tetragonal Nb3Au2 in #139, Mo dopant on a Nb site (next to 2 Au and 12 Nb), 1 out of 15; DFT-HSE06; DOS near E_F (about ±0.4 eV): 0.475 states/eV per atom
hexagonal TiNb2Zn6(10-10) surface in #191, 18.9 Å thick film; DFT-PBEsol; γ_surf: 1.87 J/m^2
monoclinic CaTl2Br4(100) surface in #12, 6.1 Å thick film; DFT-PBEsol; calculated smallest direct gap: 3.425 eV
tetragonal ordered Ga0.25Al0.75Sb in #121, Bi dopant on a Sb site, 1 out of 20; PET-OMAD-S (machine-learned potential); energy of substitution: 0.47 eV
MnSbSe2Br in Pnma, (001) surface, 12.7 Å film; HISS (remark: not the ground state); EA: 4.14 eV
tetragonal Ir2RhAl3 in #123; DFT-r2SCAN; DOS near E_F (about ±0.4 eV): 0.274 states/eV per atom
Fe11Co in P-6m2; DFT-HSE06; compression modulus: 327 GPa
tetragonal In5GaP4As2 in #115, S dopant on a P site (next to 4 In), 1 out of 8; DFT-r2SCAN; energy of substitution: 0.23 eV
tetragonal TaRuCu2(100) surface in #139, 9.1 Å thick film; N12; DOS near E_F (about ±0.2 eV): 0.588 states/eV per atom
Al4CN2O in I-42m, neutral C-on-N antisite, 40-atom cell; DFT-PBEsol; net spin magnetization integrated over the cell: 1 μB; largest single-site spin moment (m_max): 0.271 μB
trigonal Ca2SnTe3(11-20) surface in #164, 4.5 Å thick film; HISS; EA: 2.52 eV
tetragonal V12MoWMn2 in #139; r2SCAN+rVV10; DOS near E_F (about ±0.4 eV): 1.179 states/eV per atom; enthalpy of mixing ΔH_mix from the P4/mmm end members V6MoMn and V6WMn: -0.303 meV per atom
MnP4 in Cc, Fe substituting for Mn (site 2 of 2), 1 in 8; DFT-PBEsol (remark: doubtful: the cell isn't fully relaxed); net spin magnetization integrated over the cell: 1 μB; largest single-site spin moment (m_max): 0.552 μB
tetragonal MnFe2F8(110) surface in #121, 10.0 Å thick film; DFT-r2SCAN (remark: not the ground state); calculated band gap: 0.16 eV
Mg2YAg in F-43m, (110) surface, 7.4 Å film; DFT-HSE06; electron work function: 3.59 eV
HfSnS2Te2 in P-3m1, neutral H interstitial, 24-atom cell; HSE06+D3(BJ); DOS near E_F (about ±0.4 eV): 0.174 states/eV per atom
wurtzite-stannite Cu2ZnGeS4 in #31, W dopant on a Zn site, 1 out of 4; DFT-HSE06; lattice constant a: 7.430 Å; unit cell dimension b: 6.662 Å; cell parameter along the c axis: 6.242 Å; average distance from the dopant site to its 4 nearest neighbors: 2.267 Å; change in cell volume per atom: 1.964 %
monoclinic Al2V2O7 in #15, neutral O monovacancy (site 2 of 4), periodic cell with 44 atoms; DFT-r2SCAN; net spin magnetization integrated over the cell: 10 μB; largest single-site spin moment (m_max): 1.805 μB
tetragonal MgLaPt(100) surface in #129, 4.2 Å thick film; TM; electron work function: 2.44 eV
rhombohedral Ca4IrO6 in #167; DFT-HSE06; calculated widest band gap in the vicinity of the Fermi level: 2.705 eV; calculated energy separation between the highest filled and lowest empty states: 0.987 eV; largest single-site spin moment (m_max): 0.691 μB; vs experimental value: ordered moment 0.42 μB (for Ir, taking the moments' arrangement from a calculation, at 4 K, by neutron diffraction, on a powder)
InMnF3 in C2/m, (100) surface, 21.6 Å film; HISS (remark: not the ground state); net magnetization: 1.00 Bohr magnetons per atom
monoclinic InGeTe3 in #11; DFT-PBEsol; lattice constant a: 5.588 Å; unit cell dimension b: 4.246 Å; cell parameter along the c axis: 12.63 Å; volumetric mass density: 6.338 g/cm³; average distance from each atom to its closest neighbor: 2.800 Å; conventional unit cell angle β: 94.11 deg
Ga8PAs5Sb2 in Pmm2, Ge substituting for As (site 2 of 3), 1 in 10; DFT-r2SCAN; lattice constant a: 4.055 Å; unit cell dimension b: 8.137 Å; cell parameter along the c axis: 11.59 Å; average distance from the dopant site to its 4 nearest neighbors: 2.425 Å; change in cell volume per atom: -0.072 %
MgPb7Se7S in Cm; DFT-PBEsol; volume: 27.1 Å³ per atom
AlB2-type TiB2(10-11) surface, 8.1 Å thick film; SevenNet-0 (machine-learned potential); γ_surf: 2.60 J/m^2
trigonal Y3Sb2Te(11-20) surface in #164, 8.6 Å thick film; DFT-PBEsol; γ_surf: 1.06 J/m^2
hexagonal Li2Ba2SbBi(11-20) surface in #187, 4.9 Å thick film; DFT-HSE06; calculated band gap: 1.06 eV
ordered W0.4Mo0.6, (110)-oriented slab, approximately 9 Å thick, with Nb on the outermost Mo sites; DFT-PBEsol; DOS near E_F (about ±0.2 eV): 0.752 states/eV per atom
Ba3TaN3 in Cmcm; DFT-PBEsol; m_e*: 0.33 m_e
cubic Ni in #225, W substitutional, 12.5% W-doped; PBEsol+SOC; DOS near E_F (about ±0.4 eV): 1.305 states/eV per atom; net spin magnetization integrated over the cell: 0.195 μB; largest single-site spin moment (m_max): 0.097 μB; highest atom-resolved orbital moment m_L in absolute value: 0.013 μB
tetragonal Li2AlGaTe4 in #82; DFT-PBEsol; heat of formation: -0.62 eV/atom
tetragonal Ba2ScO4(001) surface in #139, 6.6 Å thick film; DFT-r2SCAN; γ_surf: 0.55 J/m^2